{"formula": "calcium gallium arsenide (Ca3Ga2As4)", "sg": "C2/c, No. 15", "case": "at the lattice parameters of Ca3Ga2P4", "xc": "HSE06", "calculated band gap [eV]": 1.24}
{"formula": "Y5Ge2O12", "sg": "C2/m", "xc": "SOGGA", "volume [Å³ per atom]": 12.5}
{"formula": "NaAlO2", "sg": "I-42d", "case": "on the lattice of NaGaO2", "xc": "HSE06", "lowest optical phonon at the zone centre (negative if imaginary) [cm⁻¹]": 108.6}
{"formula": "silver copper scandium selenide (AgCuSc2Se4)", "sg": "I-42m, No. 121", "xc": "r²SCAN", "volume [Å³ per atom]": 25.8}
{"formula": "scandium palladium phosphide (ScPdP)", "sg": "F-43m, No. 216", "xc": "r²SCAN", "lowest optical phonon at the zone centre (negative if imaginary) [cm⁻¹]": 218.1, "mean lattice thermal conductivity at 300 K [W/(m K)]": 12.47, "mean lattice thermal conductivity at 300 K with a single isotope of each element [W/(m K)]": 13.35}
{"formula": "rubidium potassium yttrium iodide (RbK2YI6)", "sg": "R-3, No. 148", "xc": "HSE06", "calculated band gap [eV]": 4.61}
{"formula": "Na2LiAs9", "sg": "C2/m", "xc": "PET-OMat-S (machine-learned potential)", "energy of formation [eV per atom]": 0.01}
{"formula": "MoGeO2", "sg": "R-3m, No. 166", "case": "uniaxially strained by -1% along [11-20]", "xc": "WC", "remark": "doubtful", "density of states within about 0.2 eV of the Fermi level [states/eV per atom]": 0.336}
{"formula": "AgBC4P2N2", "sg": "Cmm2, No. 35", "xc": "PBEsol+D3(BJ)", "hole mass (harmonic mean over directions) [m_e]": 1.820}
{"formula": "Zn3PI3", "sg": "Pm, No. 6", "xc": "LDA", "hole mass (harmonic mean over directions) [m_e]": 0.369}
{"formula": "Zr2CO", "sg": "R-3m", "case": "at 6 GPa", "xc": "GGA-PBEsol", "resistivity from phonons at 300 K (in the basal plane) [μΩ cm]": 10.96, "resistivity from phonons at 300 K (along c) [μΩ cm]": 27.71, "electron-phonon coupling constant λ": 0.446, "electrons' mean free path at 300 K [nm]": 8.323}
{"formula": "Mg2ZnCdPt2O8", "sg": "Imm2, No. 44", "xc": "HSE06", "calculated band gap [eV]": 2.71}
{"formula": "lead zinc telluride (PbZnTe2)", "sg": "P-4m2, No. 115", "xc": "r²SCAN", "mean electron mass [electron masses]": 0.80}
{"formula": "barium molybdate", "sg": "Cmcm, No. 63", "xc": "r²SCAN", "elastic Debye temperature [K]": 222.7, "experiment": "BaMoO4 (I41/a): Debye temperature = 295 K (calorimetric, relaxation calorimetry at very low temperatures)"}
{"formula": "barium strontium iodide (BaSrI4)", "sg": "R-3m, No. 166", "xc": "rev-vdW-DF2", "volume [Å³ per atom]": 45.5}
{"formula": "SrN6", "sg": "Fddd", "case": "at 7.5 GPa", "xc": "HSE06+BSE", "binding energy of the lowest direct exciton [eV]": 1.780, "refractive index at 589 nm with excitons": 1.873}
{"formula": "Sc2SeS", "sg": "R-3m, No. 166", "xc": "r²SCAN", "density of states within about 0.2 eV of the Fermi level [states/eV per atom]": 0.488, "mean Fermi velocity [10⁵ m/s]": 4.058}
{"formula": "barium strontium tungsten oxide (BaSrW2O8)", "sg": "I-4, No. 82", "xc": "PBE0", "remark": "doubtful: it includes the strain energy of another functional's geometry", "energy of mixing from BaWO4 and SrWO4 in the I41/a structure [meV/atom]": 8.935}
{"formula": "Ca-Y-Lu-Co compound Ca3YLu2Co6", "sg": "Cmmm, No. 65", "xc": "HSE12", "density of states within about 0.4 eV of the Fermi level [states/eV per atom]": 0.425}
{"formula": "iridium aluminum sulfide (IrAlS)", "sg": "Pmn2_1, No. 31", "xc": "AM05", "volume [Å³ per atom]": 15.9}
{"formula": "MgZn3Se4", "sg": "R3m", "xc": "HSE06", "calculated smallest direct gap [eV]": 2.486}
{"formula": "ScBr3", "sg": "R-3", "xc": "LDA", "volume [Å³ per atom]": 27.8}
{"formula": "Hf-Zr-Mo-Rh compound HfZrMoRh", "sg": "P4mm, No. 99", "case": "at a pressure of 3 GPa", "xc": "HSE06", "lowest optical phonon at the zone centre (negative if imaginary) [cm⁻¹]": 88.58}
{"formula": "LaScGa2", "sg": "P4/mmm", "xc": "mBEEF", "density of states within about 0.2 eV of the Fermi level [states/eV per atom]": 0.586, "mean Fermi velocity [10⁵ m/s]": 3.991}